Calculated properties

Task: estimate the evGW@r2SCAN result for K$_3$GeSe$_3$ (C2/m, #12).
Answer: computed band gap 4.13 eV

As measured, unstrained Ca3WO6 (P21/c) has a band gap of 3.6 eV (powder, diffuse reflectance).
Task: estimate the HSE06 result for double perovskite tricalcium tungstate (biaxial ε$_∥$ = +1.2%, (100) plane).
Answer: computed band gap 4.75 eV

Task: estimate the HISS+SOC result for NaGaSTe (P$\bar{3}$m1, #164) (at the lattice parameters of InGaSTe).
Answer: computed band gap 0.00 eV

Task: estimate the HSE06 result for Fe3Co4Ge2 (P-3m1).
Answer: computed band gap 0.00 eV

Task: estimate the HSE12s result for the Ta-W-Nb compound Ta$_2$W$_4$Nb (R$\bar{3}$m, #166).
Answer: computed band gap 0.00 eV

Task: estimate the HISS result for tantalum niobium titanium carbide (Ta$_4$NbTiC$_3$) (P3m1, #156).
Answer: computed band gap 0.00 eV

As measured, unstrained BeTe (zinc blende, F-43m) has a band gap of 2.8 eV (300 K, indirect, optical reflection).
Task: estimate the evGW0@r2SCAN result for wurtzite beryllium telluride (P6$_3$mc, #186) (biaxial ε$_∥$ = +1.5%, (11$\bar{2}$0) plane).
Answer: computed band gap 3.28 eV

Task: estimate the LDA+U result for sodium lithium vanadium oxide (NaLi$_2$V$_3$O$_6$) (Cm, #8) (at the lattice parameters of NaLi$_2$Nb$_3$O$_6$).
Answer: computed band gap 0.17 eV